Computed values

[PBEsol+DMFT] Rh2CoSn in I4/mmm, (100) slab, 4.0 Å thick layer: calculated band gap = 0.00 eV
[PBEsol] Ba2SrFeSn2O9 in P3m1: calculated band gap = 0.00 eV
[HSEsol] Ti3MoCu2 in P4/mmm: calculated band gap = 0.00 eV
[HSEsol] In2Ga3PAs4 in Imm2, (010) slab, 10.2 Å thick layer: calculated band gap = 1.15 eV
[HSE06] Zn2NH in Fddd: calculated band gap = 1.81 eV
[rev-vdW-DF2] HfZrAg in I4mm, (110) slab, 9.0 Å thick layer: calculated band gap = 0.00 eV
[r2SCAN+SOC] Ti2Ge in I4/mmm, (001) surface, 7.1 Å film: calculated band gap = 0.00 eV
[HSE06] 4H-Ag in P63/mmc, (11-20) surface, 5.7 Å film: calculated band gap = 0.00 eV [measured: bulk Ag (phase not stated): band gap 0 eV (a metal, no gap)]
[HSE06] CaZrIr2Al in I-4m2, (100) slab, 4.2 Å thick layer: calculated band gap = 0.00 eV
[rev-vdW-DF2] Ti2NbSi6 in C222, (001) slab, 19.7 Å thick layer: calculated band gap = 0.00 eV
[HSE06] Fe3As in P63/mmc, (10-10) slab, 4.3 Å thick layer: calculated band gap = 0.00 eV
[HISS] NbNi2Al5 in I4/mmm, (100) surface, 5.9 Å film: calculated band gap = 0.00 eV
[LDA] BaRhGe3 in I4mm, (100) slab, 4.5 Å thick layer: calculated band gap = 0.00 eV
[PBEsol+DMFT] LiRuO3 in R-3c, (11-20) slab, 7.6 Å thick layer: calculated band gap = 0.00 eV
[HSE06] Ca2Sn2AsP in P4mm, (110) slab, 5.9 Å thick layer: calculated band gap = 0.00 eV
[HSE06] lanthanum oxybromide (LaOBr), (101) film, ~14 Å thick: calculated band gap = 4.08 eV
[HSE03+SOC] Y3BiO4Se2 in Amm2: calculated band gap = 2.23 eV
[PBEsol] Ni4CuAg in P-1: calculated band gap = 0.00 eV
[PBEsol] tetragonal CsO2 in I4/mmm, (001) surface, 14.3 Å film: calculated band gap = 0.00 eV
[LDA] Ir3Rh, (111) film, roughly 9 Å in thickness, outermost Rh sites occupied by Zr: calculated band gap = 0.00 eV
[PBEsol] CeCoGe3 in I4mm, (100) slab, 4.3 Å thick layer: calculated band gap = 0.00 eV [measured: bulk CeCoGe3 (I4mm): band gap 0 eV (a metal, no gap)]
[LDA] RuIr3 in R-3m, (11-20) slab, 5.4 Å thick layer: calculated band gap = 0.00 eV
[HSE06] germanium dioxide (GeO2) in Pnma, (100) slab, 9.7 Å thick layer: calculated band gap = 4.59 eV [measured: bulk GeO2 (rutile, P42/mnm): band gap 4.68 eV (10 K, optical absorption)]
[BLYP] CaMg5Se6 in P31m: calculated band gap = 2.87 eV
[PBEsol] Hf2ZrNbN4 in R-3m, (11-20) surface, 4.7 Å film: calculated band gap = 0.00 eV
[PBEsol] NbCoGe in Pnma, (001) slab, 14.2 Å thick layer: calculated band gap = 0.00 eV
[HISS+SOC] CaAuIn2 in Cmcm, (110) slab, 8.4 Å thick layer: calculated band gap = 0.00 eV [measured: bulk CaAuIn2 (Cmcm): band gap 0 eV (metallic, no gap)]
[r2SCAN+D3(BJ)] Zr8CN2 in C2/m, (010) slab, 7.7 Å thick layer: calculated band gap = 0.00 eV
[HSE06] NbAu2Ag in R3m, (11-20) slab, 7.3 Å thick layer: calculated band gap = 0.00 eV
[PBEsol] Rb2LiRhBr6 in P-3m1: calculated band gap = 1.37 eV
[HSE06] BaCa3Ge2 in Pmc21, (110) slab, 4.3 Å thick layer (remark: doubtful: the gap is so narrow that the bands may be crossed or inverted): calculated band gap = 0.14 eV
[HSE06] Sn2GeCl8 in P21/c: calculated band gap = 2.42 eV